{"compound": "CdHgS2", "space_group": "Pmc21", "system": "(010)-oriented surface, 7.2-Å-thick slab", "method": "DFT-HSE06", "calculated smallest direct gap [eV]": 1.923}
{"compound": "Al2AsIn3P4", "space_group": "Imm2", "system": "(010)-oriented surface, 6.1-Å-thick slab", "method": "HISS", "calculated smallest direct gap [eV]": 1.582}
{"compound": "ilmenite zinc tin trioxide", "system": "(11-20)-oriented surface, 10.6-Å-thick slab", "method": "DFT-r2SCAN", "remark": "doubtful: the cell isn't fully relaxed", "calculated smallest direct gap [eV]": 1.926, "lab value": "bulk ZnSnO3 (R-3): optical gap = 3.7 eV (at an unstated temperature, by optical absorption)"}
{"compound": "Ga2SSe", "space_group": "P-3m1", "method": "HSE06@PBE", "calculated smallest direct gap [eV]": 2.143}
{"compound": "BaGaGeH", "space_group": "P3m1", "system": "(11-20)-oriented surface, 8.6-Å-thick slab", "method": "DFT-HSE06", "calculated smallest direct gap [eV]": 1.138}
{"compound": "KZrF5", "space_group": "Immm", "method": "GW (G0W0 from r2SCAN)", "calculated smallest direct gap [eV]": 10.76}
{"compound": "Mg2CdZn2Se5", "space_group": "I-4m2", "system": "(100) surface, 4.1 Å film", "method": "HISS", "calculated smallest direct gap [eV]": 3.573}
{"compound": "Ba2SrS3", "space_group": "Immm", "system": "(100) surface, 11.0 Å film", "method": "HSEsol+SOC", "calculated smallest direct gap [eV]": 2.611}
{"compound": "AlGa2Sb3", "space_group": "Cmc21", "system": "(100)-oriented surface, 19.4-Å-thick slab", "method": "r2SCAN+D3(BJ)-ATM", "calculated smallest direct gap [eV]": 1.133}
{"compound": "BiCa2F", "space_group": "P21/c", "system": "(001)-oriented surface, 3.4-Å-thick slab", "method": "DFT-HSE06", "calculated smallest direct gap [eV]": 1.493}
{"compound": "AsSe3Tl", "space_group": "P21", "system": "(100)-oriented surface, 19.1-Å-thick slab", "method": "DFT-HSE06", "calculated smallest direct gap [eV]": 1.496}
{"compound": "CuO2Sc", "system": "slab model of the (11-20) surface, thickness ≈ 10 Å, Al substituted for the outermost Sc", "method": "HSEsol", "calculated smallest direct gap [eV]": 3.606}
{"compound": "Mg5Se4Te", "space_group": "I-4m2", "system": "(100)-oriented surface, 8.6-Å-thick slab", "method": "r2SCAN+D3(BJ)", "calculated smallest direct gap [eV]": 2.673}
{"compound": "As2Ga5P3", "space_group": "C2", "method": "DFT (LDA)", "calculated smallest direct gap [eV]": 1.012, "lab value": "GaP0.6As0.4 (alloy, F-43m): smallest direct gap = 2.16 eV (polycrystal, 1e+17 carriers per cm³, 300 K, electroreflectance)"}
{"compound": "Rb2Te5", "space_group": "C2/m", "system": "(001)-oriented surface, 10.2-Å-thick slab", "method": "DFT-r2SCAN", "calculated smallest direct gap [eV]": 0.780}
{"compound": "Pb4S3Se", "space_group": "Pmmn", "system": "(010)-oriented surface, 9.0-Å-thick slab", "method": "DFT-PBEsol", "calculated smallest direct gap [eV]": 0.832}
{"compound": "Pb3Se2Te", "space_group": "P2/m", "system": "(110)-oriented surface, 7.6-Å-thick slab", "method": "DFT (LDA)", "calculated smallest direct gap [eV]": 0.789}
{"compound": "GeNSc3", "space_group": "P4/mbm", "system": "(101)-oriented surface, 3.5-Å-thick slab", "method": "HSE12+SOC", "calculated smallest direct gap [eV]": 0.563}
{"compound": "As4Ga4InN", "space_group": "R3m", "system": "(11-20)-oriented surface, 5.9-Å-thick slab", "method": "DFT-HSE06", "calculated smallest direct gap [eV]": 1.270}
{"compound": "Y2Ti2O5S2", "space_group": "I4/mmm", "system": "(101) surface, 11.1 Å film", "method": "DFT-HSE06", "calculated smallest direct gap [eV]": 2.130, "lab value": "bulk Y2Ti2O5S2 (Ruddlesden-Popper type layered perovskite, tetragonal, I4/mmm): band gap = 1.9 eV (powder, UV-vis diffuse reflectance spectroscopy)"}
{"compound": "Mg2S4TeZn3", "space_group": "R3m", "method": "DFT-PBEsol", "remark": "doubtful: the gap is so narrow that the bands may be crossed or inverted", "calculated smallest direct gap [eV]": 0.116}
{"compound": "F6InRh", "space_group": "C2/m", "method": "r2SCAN+D3(BJ)", "calculated smallest direct gap [eV]": 2.241}
{"compound": "KCNSe", "space_group": "Pbcm", "system": "(010) surface, 6.7 Å film", "method": "DFT-PBEsol", "calculated smallest direct gap [eV]": 3.815}
{"compound": "As5GaIn4", "space_group": "R3m", "system": "(11-20)-oriented surface, 8.5-Å-thick slab", "method": "DFT-HSE06", "calculated smallest direct gap [eV]": 1.532, "lab value": "In0.8Ga0.2As (alloy, zinc blende, F-43m): band gap = 0.51 eV (film, 300 K, photoluminescence)"}